Formula, Space group, Functional, Mean atomic volume [Å^3/atom], lab value
infinite-layer FeO2Sr, -, DFT-r2SCAN, 13.7, volume 13.84 Å³/atom (diffraction)
two-layer pseudowollastonite (CaO3Si), C2/c, r2SCAN0, 13.1, volume 13.27 Å³/atom (diffraction)
O6OsSr2Zn, I4/m, DFT-r2SCAN, 12.3, -
BaMo4O16P2, I-42m, r2SCAN+U, 13.7, volume 13.55 Å³/atom (diffraction)
AlNO2Zn2, Cmc2_1, r2SCAN+rVV10, 11.2, -
BaO4Pd2, I4_1/a, DFT-r2SCAN, 14.6, -
Hf2TiCo2Si3, Cmcm, DFT-r2SCAN, 14.6, -
ZnZr2, I4/mmm, DFT-r2SCAN, 20.4, -
chalcopyrite GaLiTe2, -, DFT-r2SCAN, 30.0, -
SrMg3GeN4, Cm, r2SCANh, 13.0, -
Bi3S6Sc, P2_1/m, DFT-r2SCAN, 23.7, -
AlFeO3, R-3, r2SCAN+U, 9.4, "AlFeO3 (Pna21): volume 9.82 Å³/atom (30 K, diffraction)"